Calculated properties

Crystal	Space group	System	Theory	Remark	Result	observed
Ga2Al2Sb3As	Amm2, #38	-	GGA-PBE	-	volume 28.4 A^3/atom	-
ZrSiC2	P63mc	-	GGA-PBEsol	-	hole effective mass (harmonic mean over directions) 0.204 mₑ	-
platinum selenide PtSe2	-	ultrathin sheet	r²SCAN	-	average in-plane Young's modulus of the sheet 75.65 N/m	-
alpha-NaH2N	Fddd	-	GGA-PBEsol	-	average electron effective mass 0.43 mₑ	-
Li2TiMoO6	R3	-	PET-OMAD-S (machine-learned potential)	-	C44 41.09 GPa; isotropic Poisson ratio (VRH) 0.282; longitudinal sound velocity vl (polycrystalline) 6.552 km s⁻¹; speed of sound (shear waves, polycrystal) 3.611 km s⁻¹; Debye temperature (elastic) 557.1 K	-
Fe2S3O12	R-3	-2% biaxial strain in the (0001) plane	GGA-PBEsol	-	magnetic moment 0.59 μB per atom	-
calcium strontium hafnium oxide CaSrHf2O6	Amm2, #38	-	GGA-PBE	-	average electron effective mass 0.56 mₑ	-
moschelite (HgI)	I4/mmm	-	r2SCAN+D3(BJ)	-	theoretical lowest direct bandgap 2.168 eV	-
3C-SiC	-	-	GGA-PBE	-	ΔE (vs. R3m phase) 0.38 meV per atom	-
HgGeO3	R32, #155	-	GGA-PBEsol	doubtful	density of states N(E) averaged over approximately EF ± 0.2 eV 0.038 states/eV per atom	-
Pb2SnS2Se	Imm2, #44	-1.5% biaxial strain parallel to (001)	GGA-PBEsol	-	d_max from S to its first coordination shell 2.960 Å; lattice strain perpendicular to the (001) planes 1.167 %	-
Tl2AlGaSe2Te2	-	ultrathin sheet	HSE06+D3(BJ)	-	theoretical band gap Eg 1.53 eV	-
ZrGeO4	P4/mmm	on the lattice of ZrNbO4	GGA-PBEsol	-	mean nearest-neighbour distance 2.150 Å; mean Ge-site bond distance (CN = 8) 2.141 Å	-
Zr2SSeTe2	P3m1, #156	[1-100] axis strained by +2%, remaining dimensions unchanged	optB88-vdW	doubtful	density of states N(E) averaged over approximately EF ± 0.2 eV 0.159 states/eV per atom	-
cadmium copper oxide CdCu3O4	P3m1, #156	-	GGA-PBEsol	-	calculated density 6.242 g/cm3; mean nearest-neighbour distance 1.956 Å; a 3.204 Å; cell parameter along the c axis 10.98 Å; mean Cu-site bond distance (CN = 4) 1.948 Å	-
orthorhombic GeS	Pnma	-	rev-vdW-DF2	-	a 10.56 Å; unit cell dimension b 3.687 Å; cell parameter along the c axis 4.266 Å; calculated density 4.187 g/cm3; mean nearest-neighbour distance 2.460 Å; minimum distance from Ge to its nearest neighbors 2.460 Å	a = 10.44, b = 3.65, c = 4.3 Å (diffraction, on the paper's own axes), density 4.2 g/cm³ (orthorhombic, B16 type)
Al3As2Sb	P3m1, #156	constrained to the Al3P2Sb lattice	HSEsol	-	theoretical band gap Eg 1.06 eV	-
strontium ruthenium niobium oxide Sr2RuNbO6	P4/mmm, #123	at 3 GPa	GGA-PBEsol	doubtful	magnetic moment 0.07 μB per atom	-
rock-salt TiN	Fm-3m, #225	-	PBEsol+SOC	-	density of states N(E) averaged over approximately EF ± 0.2 eV 0.405 states/eV per atom; ⟨vF⟩ 7.298 10⁵ m/s	-
scandium bismuth aluminum oxide Sc2BiAlO6	P-6m2, #187	-	SevenNet-0 (machine-learned potential)	without LO-TO splitting	highest Γ-point phonon frequency 836 cm-1	-
HgGeSeTe	P4/mmm, #123	constrained to the HgSnSeTe lattice	GGA-PBEsol	-	mean nearest-neighbour distance 2.945 Å; mean Ge-site bond distance (CN = 6) 2.988 Å	-
molybdenum rhenium selenide MoReSe4	-	ultrathin sheet, uniaxial Δa/a0 = +2.25%, with a the shortest lattice vector	PET-MAD-S 1.6 (machine-learned potential)	-	strain energy per atom 2.047 meV per atom; in-plane uniaxial stress (+ tensile, − compressive) 0.859 N/m	-
lead niobium tin sulfide Pb2NbSnS6	P4/mmm, #123	-	GGA-PBE	-	calculated density 5.520 g/cm3; mean nearest-neighbour distance 2.614 Å; a 4.909 Å; cell parameter along the c axis 10.22 Å; mean S-site bond distance (CN = 2) 2.488 Å	-
gallium yttrium nitride GaYN2	P-4m2, #115	-	GGA-PBE	-	volume 15.0 A^3/atom	-